Calculated properties

GGA-PBEsol gives the Ag_Mo defect in MoIr3 (space group P63/mmc) (1 in every 6 substituted) an electronic DOS in a window of about ±0.4 eV centered on the Fermi energy of 0.624 states/eV per atom.
r2SCAN+rVV10 predicts that Mn3Si (space group Fm-3m) (remark: doubtful: the cell isn't fully relaxed) has an electronic DOS in a window of about ±0.4 eV centered on the Fermi energy of 0.514 states/eV per atom, a degree of spin polarisation around E_F of 98.55 % and a largest local spin magnetic moment μ_spin of 2.967 μB. As measured, it has an ordered moment of 0.19 μB (single crystal, for Mn, single-crystal neutron diffraction).
r2SCAN+rVV10 gives vanadium replacing molybdenum in Ta3Mo2 (space group I4/mmm) (1 in every 10 substituted) an electronic DOS in a window of about ±0.4 eV centered on the Fermi energy of 0.903 states/eV per atom.
GGA-PBEsol predicts that the O_N defect (site 1 of 7) in Hf3Ti4N7 (space group R3m) (O doping level: 14.3%) has an electronic DOS in a window of about ±0.4 eV centered on the Fermi energy of 0.401 states/eV per atom.
r²SCAN predicts that Ge substituting for Si (site 3 of 3) in Ca2PtPd3Si4 (space group C222) (1 in 12) has an electronic DOS in a window of about ±0.4 eV centered on the Fermi energy of 0.408 states/eV per atom.
HISS gives Zr substituting for Ta in TaNb2Ge6 (space group C222) (1 in 4) an electronic DOS in a window of about ±0.4 eV centered on the Fermi energy of 0.257 states/eV per atom.
HSE predicts that the Ag_In^{0} defect in CaAuAgIn (space group F-43m) (cell size N_atoms = 32) has an electronic DOS in a window of about ±0.4 eV centered on the Fermi energy of 0.315 states/eV per atom.
r²SCAN predicts that Ti2MoC2N (space group Imm2) has an electronic DOS in a window of about ±0.4 eV centered on the Fermi energy of 0.357 states/eV per atom.
r²SCAN gives the Cl_S defect in Ti3S (space group Cmcm) (1 in every 6 substituted) an electronic DOS in a window of about ±0.4 eV centered on the Fermi energy of 0.750 states/eV per atom.
r²SCAN predicts that Au4Cu3Ga (space group Fmmm) has an electronic DOS in a window of about ±0.4 eV centered on the Fermi energy of 0.286 states/eV per atom.
vdW-DF-cx gives Ta7NbN6 (space group C2/m) an electronic DOS in a window of about ±0.4 eV centered on the Fermi energy of 0.339 states/eV per atom.
GGA-PBEsol gives V2MnGeN (space group I4/mcm) an electronic DOS in a window of about ±0.4 eV centered on the Fermi energy of 0.734 states/eV per atom, a degree of spin polarisation around E_F of -20.22 % and a largest local spin magnetic moment μ_spin of 2.269 μB.
GGA-PBEsol gives Mn2Pt5Zn (space group Pbam) an electronic DOS in a window of about ±0.4 eV centered on the Fermi energy of 0.517 states/eV per atom, a degree of spin polarisation around E_F of 51.75 %, a polycrystalline shear modulus in the Voigt-Reuss-Hill approximation of 89.78 GPa, a VRH-averaged elastic modulus E of 237.6 GPa, a largest local spin magnetic moment μ_spin of 3.795 μB and a polycrystalline Poisson's ratio ν (Hill average) of 0.324.
HSE gives Zn substituting for Sn in Mg9GaSn2 (space group P4/mmm) (1 in 8) an electronic DOS in a window of about ±0.4 eV centered on the Fermi energy of 0.328 states/eV per atom.
GGA-PBEsol gives the Ni_Ce^{0} defect in CeNiZn (space group P-62m) (cell size N_atoms = 27) an electronic DOS in a window of about ±0.4 eV centered on the Fermi energy of 2.163 states/eV per atom.
HSE predicts that BaAuIn2Si (space group I4mm) has an electronic DOS in a window of about ±0.4 eV centered on the Fermi energy of 0.294 states/eV per atom.
vdW-DF2 predicts that the V_Al^{0} defect (next to 6 Al and 6 Nb) in TiNbAlN (space group P-6m2) (cell size N_atoms = 32) has an electronic DOS in a window of about ±0.4 eV centered on the Fermi energy of 0.522 states/eV per atom.
rVV10 gives the As_Se defect (site 3 of 4) in NbWS2Se2 (space group P3m1) (1 in every 16 substituted) an electronic DOS in a window of about ±0.4 eV centered on the Fermi energy of 0.413 states/eV per atom.
AM05 predicts that the V_Pt^{0} defect in Rh3PtGa2 (space group P2/m) (cell size N_atoms = 24) has an electronic DOS in a window of about ±0.4 eV centered on the Fermi energy of 0.783 states/eV per atom.
r²SCAN predicts that the Li_Pd defect in CaPd4Sn2 (space group I4/mcm) (1 in every 16 substituted) has an electronic DOS in a window of about ±0.4 eV centered on the Fermi energy of 0.381 states/eV per atom.
HSEsol predicts that the Hf_V defect in Nb6VAl (space group Pm-3) (1 in every 4 substituted) has an electronic DOS in a window of about ±0.4 eV centered on the Fermi energy of 0.764 states/eV per atom.
v2-sregTM gives LaZnAl (space group P4/nmm) an electronic DOS in a window of about ±0.4 eV centered on the Fermi energy of 0.785 states/eV per atom.
GGA-PBEsol gives the Ti_Si defect in CsCl-type ruthenium monosilicide (1 in every 16 substituted) an electronic DOS in a window of about ±0.4 eV centered on the Fermi energy of 0.170 states/eV per atom.
GGA-PBEsol gives the Cu_Al defect in CaF2-type platinum dialuminide (1 in every 16 substituted) an electronic DOS in a window of about ±0.4 eV centered on the Fermi energy of 0.401 states/eV per atom.